First-principles data

- La2Co17 [R-3m, no. 166], transition: Curie: PBE force theorem, mean field Curie point from molecular-field theory with force-theorem exchange constants 1505 K
- K2CoO3 [Cmcm, no. 63]: r2SCAN+U mass density 2.85 g/cm³
- ZrNI [Cmcm, no. 63]: HSE06 theoretical Eg (direct) 2.65 eV
- MnTcBr4Cl2 [C2, no. 5]: r2SCAN+U net magnetization 0.0 μB/atom
- LaMn2Ni3 [P6/mmm, no. 191]: r2SCAN cell volume per atom 16 Å³ per atom
- RbOs2O6 [Fd-3m, no. 227]: PBE mass density 7.02 g/cm³, energy relative to competing phases -43 meV atom⁻¹, cohesive energy (E_coh) 5.27 eV/atom, density of states at the Fermi energy 0.30 per eV per atom
- Be3SeS2 [P3m1, no. 156]: HSE06 theoretical band gap Eg 3.4 eV
- Fe(CN)2 [P4_2/mnm, no. 136]: r2SCAN+rVV10 mass density 3.10 g/cm³, energy relative to competing phases 462 meV atom⁻¹, cohesive energy (E_coh) 5.60 eV/atom [observed: Fe(CN)2 (amorphous): density 1.601 g/cm³ (298 K)]
- Pb2TeO5 [C2/c, no. 15]: r2SCAN cell volume per atom 15 Å³ per atom [observed: volume 14.66 Å³/atom (diffraction)]
- Sr2FeTiO6 [P4/mbm, no. 127]: r2SCAN theoretical band gap Eg 0.0 eV
- BaPbF4 [R-3m, no. 166]: r2SCAN bulk modulus K 69 GPa
- double perovskite Sr2YRuO6: r2SCAN maximum altermagnetic spin splitting 0.11 eV, average altermagnetic spin splitting 0.014 eV, energy gain of the most stable altermagnetic configuration over the lowest non-altermagnetic one 0.5 meV per magnetic atom
- LiAlSi2O6 [C222, no. 21]: r2SCAN+D4 formation energy -3.0 eV/atom [observed: LiAlSi2O6 (α spodumene, C2/c): formation enthalpy -730.1 kcal/mol (298 K)]
- TlSnSbSe3 [P63]: r2SCAN+rVV10 bulk modulus K 26 GPa
- LiMgPdH6 [F-43m, no. 216]: PBE net magnetization 0.0 μB/atom
- RbAg [Fm-3m, no. 225]: r2SCAN+rVV10 net magnetization 0.0 μB/atom